First-principles data

We ran HSE06 on ZnAlCrS4 (space group Imma) and found that its calculated lowest direct bandgap is 2.66 eV.
When RbTlRuBr6 (space group P312, trigonal) is calculated with HSE06, the calculated lowest direct bandgap is 1.38 eV, the bandgap calculated with spin–orbit coupling (SOC) is 1.15 eV and the calculated lowest direct bandgap including spin-orbit interaction is 1.23 eV.
When tetradymite-type Bi2Te2Se is calculated with HSE06, the calculated lowest direct bandgap is 0.71 eV, the bandgap calculated with spin–orbit coupling (SOC) is 0.25 eV and the calculated lowest direct bandgap including spin-orbit interaction is 0.25 eV. In the lab, it shows a band gap of 0.3 eV (kawazulite, rhombohedral tetradymite-type, single crystal, 295 K, infrared reflectance with Kramers-Kronig analysis).
We ran HSE06 on Mg3Cr4(PO4)6 (space group P-1, triclinic) and found that its calculated lowest direct bandgap is 4.36 eV.
We ran r²SCAN+rVV10 on ordered Cs0.5Rb0.5TlCl2 (space group P2/m, monoclinic) and found that its calculated lowest direct bandgap is 3.75 eV and its bandgap calculated with spin–orbit coupling (SOC) is 3.44 eV.
We ran HSE06 on Tl2MnGeBr6 (space group R-3, rhombohedral) and found that its calculated lowest direct bandgap is 3.15 eV and its bandgap calculated with spin–orbit coupling (SOC) is 3.03 eV.
We ran HSE06 on CuPuCl4 (space group C2/c, monoclinic) and found that its calculated lowest direct bandgap is 3.04 eV.
We ran HSE06 on BaHf(PO4)2 (space group P-3, trigonal) and found that its calculated lowest direct bandgap is 6.99 eV, its bandgap calculated with spin–orbit coupling (SOC) is 6.89 eV and its calculated lowest direct bandgap including spin-orbit interaction is 6.92 eV.